Calculated properties

* orthorhombic AlGaP₂ (Pmc2₁): GFN1-xTB (tight binding) atomic volume 22 A^3/atom
* ScPb (Cmcm): HSE06 atomic volume 25 A^3/atom
* orthorhombic GaVTa (Imma), -1% isotropic strain within the (100) plane: HSE06 atomic volume 15 A^3/atom
* orthorhombic Sn₂Si₂CGe₃ (Amm2), uniaxially strained by -1.5% along [001]: PBEsol atomic volume 21 A^3/atom
* cubic ZnNb₃ (Pm3̄m): SG4 atomic volume 17 A^3/atom
* rhombohedral Cu₄InY₃O₈ (R3̄m): PET-OMAD-S (machine-learned potential) atomic volume 15 A^3/atom
* cubic La₃CdO (Pm3̄m), uniaxially strained by +2% along [110]: PBEsol atomic volume 25 A^3/atom
* monoclinic La₄S₂TeSeH₄ (C2/m): PET-OMAD-S (machine-learned potential) atomic volume 19 A^3/atom
* monoclinic Rb₃KGe₂As₄ (Cm): PET-MAD-S 1.6 (machine-learned potential) atomic volume 33 A^3/atom
* rhombohedral CdPb₃Se₂Te₂ (R3m): HSE06 atomic volume 30 A^3/atom
* monoclinic SnBaS₂ (P2₁/m): r2SCAN atomic volume 30 A^3/atom; vs lab value: SnBaS2 (P21/c): volume 28.57 Å³/atom (diffraction)
* MgCdSi2As4 (I-4), -2.4% uniaxial strain along [110]: PBEsol atomic volume 23 A^3/atom
* CrMoPt4 (P4/mmm): PBEsol atomic volume 14 A^3/atom
* monoclinic Ge₄S₅Se₃ (Pm): r2SCAN+D3(BJ)-ATM+SOC atomic volume 21 A^3/atom
* monoclinic HgCu₂SiSe₂Te₂ (C2): HSE06 atomic volume 25 A^3/atom
* HfMn3CuZn (R3m): r2SCAN atomic volume 13 A^3/atom
* tetragonal BiZn₄CsAs₂ (P4/mmm), uniaxially strained by +2% along [001]: r2SCAN atomic volume 26 A^3/atom
* Na2AlGaSe4 (I-42m): r2SCAN+SOC atomic volume 23 A^3/atom
* orthorhombic Au₃SeF₂ (Immm): PBEsol atomic volume 18 A^3/atom
* rhombohedral Cu₄PdY (R3m): PBEsol atomic volume 15 A^3/atom
* tetragonal Cu₂PtPd₅ (I4/mmm): PET-OMat-S (machine-learned potential) atomic volume 15 A^3/atom
* Nb2Ta3 (C2/m): r2SCAN+SOC atomic volume 18 A^3/atom
* Mo2Rh (Cmme): GAM atomic volume 15 A^3/atom
* rhombohedral BiAlO3 (R3c): PET-OMAD-S (machine-learned potential) atomic volume 11 A^3/atom
* trigonal Zn₂MgO₃ (P3m1), +2% isotropic strain within the (0001) plane: BEEF-vdW atomic volume 13 A^3/atom
* D03 AlFe₃: HSE06 atomic volume 13 A^3/atom
* VW2 (I4/mmm): BEEF-vdW atomic volume 15 A^3/atom
* AgBSeS (Cc): PBEsol atomic volume 20 A^3/atom
* InGa3As4 (Pmm2): PBEsol atomic volume 24 A^3/atom
* hexagonal FeB₂ (P6/mmm): SevenNet-l3i5 (machine-learned potential) atomic volume 7 A^3/atom; vs lab value: volume 8.12 Å³/atom (diffraction)
* NiCu2Al (F-43m): SevenNet-0 (machine-learned potential) atomic volume 12 A^3/atom
* tetragonal HgCdS₂ (P4̄m2), under an applied pressure of 8 GPa: r2SCAN atomic volume 23 A^3/atom